{"formula": "AgFeOF2", "sg": "P63/mmc", "xc": "r2SCAN+U", "volume [Å³ per atom]": 13.3}
{"formula": "LaY3O6", "sg": "R3", "xc": "r2SCAN meta-GGA", "heat of formation [eV atom⁻¹]": -3.77}
{"formula": "Ba2LaInO5", "sg": "P-42m", "xc": "r2SCAN meta-GGA", "magnetization M [Bohr magnetons per atom]": 0.00}
{"formula": "SrNi5", "sg": "P6/mmm", "xc": "r2SCAN meta-GGA", "ρ [g/cc]": 7.46, "ΔE vs. competing phases [meV/atom]": 42, "cohesive energy [eV atom⁻¹]": 4.16, "density of states at the Fermi energy [per eV per atom]": 0.90}
{"formula": "LaMnO3", "sg": "R-3c", "xc": "HSE06 hybrid DFT", "electronic band gap at the HSE06 level [eV]": 0.18, "observed": "LaMnO3 (Pnma): optical gap 1.5 eV (roughly, the onset of absorption, between 10 and 300 K, by reflectance and Kramers–Kronig analysis, on a twinned crystal)"}
{"formula": "BiCd2I7", "sg": "P-1", "xc": "r2SCAN+rVV10", "ρ [g/cc]": 5.21, "ΔE vs. competing phases [meV/atom]": 57, "cohesive energy [eV atom⁻¹]": 2.11}
{"formula": "Ni9Sn", "sg": "Cmmm", "xc": "r2SCAN meta-GGA", "remark": "the magnetic order is undecided", "magnetization M [Bohr magnetons per atom]": 0.47}
{"formula": "PtSiS", "sg": "Pca21", "xc": "HSE06 hybrid DFT", "calculated lowest direct bandgap [eV]": 2.34}
{"formula": "Zr2Ti3Si4", "sg": "P41212", "xc": "r2SCAN meta-GGA", "magnetization M [Bohr magnetons per atom]": 0.00}
{"formula": "Na2MoO4", "sg": "Cmcm", "xc": "r2SCAN meta-GGA", "incompressibility [GPa]": 41}
{"formula": "Mn5Co3As2", "sg": "P42/mmc", "xc": "r2SCAN meta-GGA", "volume [Å³ per atom]": 13.6}
{"formula": "Li2CuN", "sg": "Pbcm", "xc": "r2SCAN meta-GGA", "r2SCAN high-frequency relative permittivity": 9.13}
{"formula": "Mg2Ni3O8", "sg": "R3m", "case": "nonmagnetic calculation", "xc": "r2SCAN+U", "ρ [g/cc]": 4.41}
{"formula": "KCuF4", "sg": "Pbcm", "xc": "r2SCAN+rVV10", "largest atomic magnetic moment [μB]": 1.12, "μ_0M_s [T]": 0.00, "energy change from FM to the most stable non-FM ordering [meV per magnetic atom]": -168}
{"formula": "Bi2CuO4", "sg": "I4cm", "xc": "r2SCAN meta-GGA", "ρ [g/cc]": 8.35, "ΔE vs. competing phases [meV/atom]": 88, "cohesive energy [eV atom⁻¹]": 3.91, "observed": "Bi2CuO4 (kusachiite, P4/ncc): density 8.64 g/cm³ (X-ray density)"}
{"formula": "CsKSr2Cl6", "sg": "Immm", "xc": "r2SCAN+rVV10", "magnetization M [Bohr magnetons per atom]": 0.00}